* hexagonal W6MoN7 (space group P-6m2): r2SCAN ΔEf -0.20 eV atom⁻¹
* tetragonal HfO2: LDA (remark: doubtful: it includes the strain energy of another functional's geometry) ΔEf -3.85 eV atom⁻¹; vs measured: HfO2 (P21/c): formation enthalpy = -1117 kJ/mol, or -3.859 eV/atom (298 K)
* orthorhombic MgGeN2: LDA (remark: doubtful: it includes the strain energy of another functional's geometry) ΔEf -0.86 eV atom⁻¹
* CsCl-type PdAl: PET-OMat-S (machine-learned potential) ΔEf -0.87 eV atom⁻¹; vs measured: PdAl (phase not stated): formation enthalpy = -180 kJ/mol